CaLa$_2$SnO (P4/mmm)
functional: GGA-PBEsol
remark: without LO-TO splitting
highest zone-center phonon frequency: 330 cm-1

SrMgZn$_2$ (R-3m), with the lattice vectors of SrMgCu$_2$
functional: HISS
remark: without LO-TO splitting
highest zone-center phonon frequency: 306 cm-1

2H-CuAlO$_2$ (P6$_3$/mmc), (10-10) biaxial strain, ε = +1.6%
functional: GGA-PBEsol
remark: without LO-TO splitting
highest zone-center phonon frequency: 815 cm-1
observed: unstrained CuAlO2 (delafossite 3R, R-3m): highest zone-centre phonon = 773 cm⁻¹ (powder, 300 K, Raman spectroscopy)

Sr4SnGeO8 (C2/m)
functional: SevenNet-0 (machine-learned potential)
remark: without LO-TO splitting
highest zone-center phonon frequency: 702 cm-1

Rb$_4$HIBr$_2$ (P2/m)
functional: HSE
remark: without LO-TO splitting
highest zone-center phonon frequency: 375 cm-1

YAlN$_2$ (P3m1)
functional: r²SCAN
remark: without LO-TO splitting
highest zone-center phonon frequency: 728 cm-1

ordered Cd$_{0.5}$Mg$_{0.5}$S (Pmn2$_1$)
functional: r²SCAN+D3(BJ)-ATM
remark: without LO-TO splitting
highest zone-center phonon frequency: 358 cm-1

BaSrH$_3$I (C2/m)
functional: GGA-PBEsol
remark: without LO-TO splitting
highest zone-center phonon frequency: 959 cm-1

CsH$_2$N (Cm), under biaxial strain of +2% in the (100) plane, other dimensions fixed
functional: HSE
remark: without LO-TO splitting
highest zone-center phonon frequency: 3473 cm-1

Zr$_2$TiSe$_4$Te$_2$ (C2/m)
functional: rVV10
remark: without LO-TO splitting
highest zone-center phonon frequency: 247 cm-1

cubic HgTe (F-43m)
functional: PET-OMat-S (machine-learned potential)
remark: without LO-TO splitting
highest zone-center phonon frequency: 102 cm-1
observed: HgTe (zinc blende, F-43m): highest zone-centre phonon = 116 cm⁻¹ (film, 1.5 K, resonant Raman scattering)

BaSn2Te3 (P-3m1)
functional: r²SCAN
remark: without LO-TO splitting
highest zone-center phonon frequency: 131 cm-1

Hf$_2$RhNiCu$_2$Al$_2$ (P-4m2)
functional: PET-OMat-S (machine-learned potential)
remark: without LO-TO splitting
highest zone-center phonon frequency: 278 cm-1

Sc$_3$RuAg$_2$ (P4/mmm), +1% strain applied along the [001] axis
functional: r²SCAN
remark: without LO-TO splitting
highest zone-center phonon frequency: 289 cm-1

PbO2 (C2/m), +3% uniaxial strain along [010], other dimensions held
functional: r²SCAN
remark: without LO-TO splitting
highest zone-center phonon frequency: 610 cm-1
observed: unstrained PbO2 (P42/mnm): highest zone-centre phonon = 653 cm⁻¹ (Raman)

ordered Ge$_{0.125}$Si$_{0.875}$ (Cm), (001) biaxial strain, ε = -1.6%
functional: GFN1-xTB (tight binding)
remark: without LO-TO splitting
highest zone-center phonon frequency: 461 cm-1

Co$_2$N (Pnnm), +3.6% [001]/[100] shear strain
functional: GGA-PBEsol
remark: without LO-TO splitting
highest zone-center phonon frequency: 637 cm-1

CaGa$_2$S$_2$Se$_2$ (Cccm), with the lattice vectors of SrGa$_2$S$_2$Se$_2$
functional: GGA-PBEsol
remark: without LO-TO splitting
highest zone-center phonon frequency: 359 cm-1

Ge4SSeTe2 (R-3m)
functional: LDA
remark: without LO-TO splitting
highest zone-center phonon frequency: 214 cm-1

Sr$_4$As$_2$ClBr (P2/m)
functional: GGA-PBEsol
remark: without LO-TO splitting
highest zone-center phonon frequency: 175 cm-1

Hf$_6$Ag$_5$Au (Cmm2)
functional: GGA-PBEsol
remark: without LO-TO splitting
highest zone-center phonon frequency: 166 cm-1

TiMnRhSn (F-43m)
functional: LDA
remark: without LO-TO splitting
highest zone-center phonon frequency: 247 cm-1

Cd$_3$SnS$_2$Se$_2$ (Cmmm)
functional: PET-MAD-S 1.6 (machine-learned potential)
remark: without LO-TO splitting
highest zone-center phonon frequency: 216 cm-1

rock-salt SrO (Fm-3m), -0.8% biaxial strain in the (001) plane
functional: r²SCAN+D3(BJ)-ATM
remark: without LO-TO splitting
highest zone-center phonon frequency: 236 cm-1
observed: unstrained SrO (Fm-3m): highest zone-centre phonon = 227 cm⁻¹ (infrared dielectric response)

MgNbZn$_2$ (Fm-3m)
functional: HSE
remark: without LO-TO splitting
highest zone-center phonon frequency: 265 cm-1

half-Heusler TiPdGe, (110) biaxial strain, ε = -1.5%
functional: r²SCAN
remark: without LO-TO splitting
highest zone-center phonon frequency: 260 cm-1

RbScTe$_2$ (P6$_3$/mmc)
functional: LDA
remark: without LO-TO splitting
highest zone-center phonon frequency: 249 cm-1

CuWSe$_4$ (P2/c)
functional: r²SCAN
remark: without LO-TO splitting
highest zone-center phonon frequency: 267 cm-1

Fe$_3$PbGe$_2$ (P-6m2), with the lattice vectors of Fe$_3$Sn$_2$Pb
functional: r²SCAN
remark: without LO-TO splitting
highest zone-center phonon frequency: 193 cm-1

Al$_3$Ni$_2$ (Cmmm)
functional: GGA-PBEsol
remark: without LO-TO splitting
highest zone-center phonon frequency: 373 cm-1

ScPtPd2 (P4/mmm)
functional: PET-OMat-S (machine-learned potential)
remark: without LO-TO splitting
highest zone-center phonon frequency: 206 cm-1

Zr2Al (I4/mcm), +4.5% uniaxial strain along [100], other dimensions held
functional: r²SCAN
remark: without LO-TO splitting
highest zone-center phonon frequency: 357 cm-1